{"formula": "Co6Fe3Si3O16", "sg": "C2", "xc": "r2SCAN", "atomic volume [Å3/atom]": 9.8}
{"formula": "Rb2CeCl6", "sg": "Fm-3m", "xc": "PBE", "atomic volume [Å3/atom]": 34.1}
{"formula": "SrCu2SiS4", "sg": "I-42m", "xc": "r2SCAN", "atomic volume [Å3/atom]": 19.7}
{"formula": "GdPdAs", "sg": "R3m", "xc": "r2SCAN", "atomic volume [Å3/atom]": 20.9}
{"formula": "α-mercury sulfide", "xc": "HSEsol", "atomic volume [Å3/atom]": 23.9, "expt.": "volume = 23.55 Å³/atom (diffraction)"}
{"formula": "PaPt2In", "sg": "P63/mmc", "xc": "r2SCAN", "atomic volume [Å3/atom]": 20.4}
{"formula": "tetragonal palladium(II) fluoride", "xc": "r2SCAN", "atomic volume [Å3/atom]": 14.0, "expt.": "volume = 13.64 Å³/atom (diffraction)"}
{"formula": "KMnCrF6", "sg": "F-43m", "xc": "PBE", "atomic volume [Å3/atom]": 14.8}
{"formula": "U5N4Te3", "sg": "P4/mmm", "xc": "PBE", "atomic volume [Å3/atom]": 20.4}
{"formula": "CsNa2Sb", "sg": "Fm-3m", "xc": "r2SCAN+rVV10", "atomic volume [Å3/atom]": 32.0}
{"formula": "Hf2Ti3S2", "sg": "P6_3/mmc", "xc": "r2SCAN", "atomic volume [Å3/atom]": 17.8}
{"formula": "GaCrSe3", "sg": "Pnma", "xc": "r2SCAN", "atomic volume [Å3/atom]": 24.1, "expt.": "volume = 23.41 Å³/atom (diffraction)"}